Crystal  Symmetry  Case  Functional  Remark  Result  observed
Pt8Sn  I4/mmm  -  SG4  -  formation energy per atom -0.18 eV atom⁻¹  -
PtAu2AgIn2  R3m  at 3 GPa  HSE06  -  density of states N(E) averaged over approximately EF ± 0.2 eV 0.309 states/eV per atom  -
atokite (Pd3Sn)  -  +3% (111) biaxial strain, out-of-plane dimension fixed  HSE06  -  calculated electronic band gap 0.00 eV  -
BaAl  P-1  -  PBEsol  -  compression modulus 25 GPa  -
C2H8ClNOGe  P-1  at 4.5 GPa  r2SCAN  -  calculated electronic band gap 4.42 eV  -
Mg4La2AuAg  Amm2  Amm2 configuration, 44% heteroatomic pairs  r2SCAN  -  formation energy per atom -0.40 eV atom⁻¹  -
AlB3N3Sb  P-6m2  constrained to the AlB3N3As lattice  HSE06  -  calculated electronic band gap 0.00 eV  -
ordered PtRuGe0.5Si1.5  Pm  -  LDA  -  calculated electronic band gap 0.00 eV  -
SnAt2  R-3m  -  r2SCAN+rVV10  -  volume per atom 42.9 Å3/atom  -
CsB3S5  P1  -  PET-OMat-S (machine-learned potential)  -  compression modulus 19 GPa  -
KIrSe2  R-3m  -  LDA (VWN)  -  electron effective mass m* 0.29 m₀  -
TaW6Al  P4/mmm  -  MACE-MPA-0 (machine-learned potential)  -  modulus of rigidity (Hill average) 98.10 GPa; E_Hill 264.7 GPa; elastic stiffness coefficient c11 433.3 GPa; elastic stiffness coefficient c12 227.6 GPa; elastic stiffness coefficient c13 224.0 GPa; elastic stiffness coefficient c33 412.4 GPa  -
In2Ga2AsSb3  R-3m  -2.25% uniaxial strain along [0001]  r2SCAN  -  cell parameter a 4.107 Å; c 40.31 Å; crystal density 6.847 g/cm³; nearest-neighbor distance averaged over all atoms 2.833 Å; minimum first-shell coordination distance d_min of In 2.834 Å; longest In bond length in the first coordination shell 3.087 Å  -
Cu3ClI2  Imm2  -  PBEsol  doubtful  mean first-shell distance at the Cu site 2.337 Å  -
Na2PdBr6  R-3  -  PET-OMat-S+D3(BJ) (machine-learned potential)  -  volume per atom 26.7 Å3/atom  -
ScTa2Al4  I4/mmm  -  HSE06  -  density of states N(E) averaged over approximately EF ± 0.2 eV 0.272 states/eV per atom  -
Pt2FeNi2Si2  C2/m  up-up-down magnetic order  LDA (VWN)  doubtful  relative energy ΔE (FM start = 0) 19.40 meV per Fe atom  -
Ti4W5  P-3m1  (10-10) biaxial strain, ε = -2%  EAM (force field)  -  strain energy 16.89 meV/atom; mean biaxial stress (tension positive) -8.327 GPa  -
Mg3GeZn3O7  R3m  -  PBEsol  -  formation energy per atom -1.86 eV atom⁻¹  -
NbCo4Pt  F-43m  -  HSE06  -  magnetization M 1.18 μB per atom  -
Ir4HgGa3  P4/mmm  -  LDA  doubtful: it includes the strain energy of another functional's geometry  formation energy per atom -0.16 eV atom⁻¹  -
LaYTi2O6  P4/mmm  -  MACE-MPA-0 (machine-learned potential)  -  elastic stiffness coefficient c44 57.20 GPa; Voigt-Reuss-Hill Poisson ratio ν_VRH 0.336; polycrystalline longitudinal elastic wave velocity vl 7.383 km/s; speed of sound (shear waves, polycrystal) 3.671 km/s; Debye temperature from elastic constants 534.1 K  -
Ag3AuO6  P1  -  r2SCAN  -  compression modulus 95 GPa  -
MnAl6Sn2  P-62m  -  MACE-MPA-0 (machine-learned potential)  -  modulus of rigidity (Hill average) 9.95 GPa; E_Hill 28.36 GPa; elastic stiffness coefficient c11 78.51 GPa; elastic stiffness coefficient c12 68.37 GPa; elastic stiffness coefficient c13 49.91 GPa; elastic stiffness coefficient c33 78.96 GPa  -
Mn6AlGe  P-6m2  -  r2SCAN+rVV10  not the ground state  formation energy per atom -0.14 eV atom⁻¹  -
Sr2GaTaO6  I4/m  -  PBEsol  -  volume per atom 12.2 Å3/atom  volume 12.27 Å³/atom (298 K, diffraction)
Ti3Au3Zn3Al2Ga  P-1  -  r2SCAN  -  cell parameter a 5.673 Å; b lattice parameter 8.723 Å; c 8.934 Å; crystal density 9.351 g/cm³; nearest-neighbor distance averaged over all atoms 2.753 Å  -
Pb2Cd3SeTe4  I4mm  -  r2SCAN  -  formation energy per atom -0.44 eV atom⁻¹  -
Ni2AuCuIn8  P422  -  vdW-DF3-opt2  -  density of states N(E) averaged over approximately EF ± 0.4 eV 0.427 states/eV per atom  -
Ge5Se7  C2/m  constrained to the Sn5Se7 lattice  PBEsol  doubtful: the average over energy may be far from the value at the Fermi level itself, and can even change the other way  density of states N(E) averaged over approximately EF ± 0.4 eV 0.384 states/eV per atom  -
Mg4CdHgS6  P1  -  MN15-L  doubtful  hole effective mass mh* harmonically averaged over directions 1.158 m₀  -
Nb2TiMo  P4/mmm  constrained to the Nb2WMo lattice  TASK  -  density of states N(E) averaged over approximately EF ± 0.2 eV 1.179 states/eV per atom; Fermi-surface average of vF 4.326 10⁵ m/s  -